Simulation summary

1. neodymium(III) perchlorate (P6$_3$/m): HSE (remark: 4f levels left out) theoretical direct band gap 7.08 eV
2. Y$_2$MgSe$_4$ (I$\bar{4}$2d): HSE theoretical direct band gap 2.58 eV, theoretical E$_g$ (with SOC) 2.53 eV
3. FeZrSbO$_6$ (P312): HSE theoretical direct band gap 3.58 eV, theoretical E$_g$ (with SOC) 3.55 eV
4. Ac2ONI (I-4m2): HSE theoretical direct band gap 2.50 eV, theoretical E$_g$ (with SOC) 2.01 eV, theoretical smallest direct gap including spin–orbit coupling (SOC) 2.38 eV
5. KMgBO$_3$ (P2$_1$3): HSE theoretical direct band gap 6.38 eV, theoretical E$_g$ (with SOC) 6.22 eV
6. KAuH$_2$Cl$_8$ (P$\bar{1}$): r2SCAN+rVV10 theoretical direct band gap 1.86 eV, theoretical E$_g$ (with SOC) 1.89 eV
7. Cu$_2$CoO$_3$ (Pmmn): HSE theoretical direct band gap 3.33 eV [experiment: Cu2CoO3 (Pmmn): band gap 1.34 eV (nanostructure, diffuse reflectance)]
8. Ba$_3$NpO$_6$ (C2/m): HSE theoretical direct band gap 4.16 eV
9. NaPbNpCl6 (P-31c): HSE theoretical direct band gap 3.72 eV
10. Cs$_3$Li$_2$ScBr$_8$ (P$\bar{3}$m1): r2SCAN+rVV10 theoretical direct band gap 2.62 eV
11. C13H20Br2N4Ni (P-1): r2SCAN+rVV10 theoretical direct band gap 1.72 eV
12. YCrBr$_6$ (C2): HSE theoretical direct band gap 3.24 eV
13. C6H6Cl2CuN4 (P-1): HSE theoretical direct band gap 3.34 eV
14. Cr(OH)F (P212121): HSE theoretical direct band gap 3.83 eV
15. CsAtF (I4/mmm): HSE theoretical direct band gap 2.34 eV, theoretical E$_g$ (with SOC) 1.63 eV, theoretical smallest direct gap including spin–orbit coupling (SOC) 1.63 eV
16. Ag$_2$ZrSe$_2$S (C2/m): HSE theoretical direct band gap 1.50 eV, theoretical E$_g$ (with SOC) 1.50 eV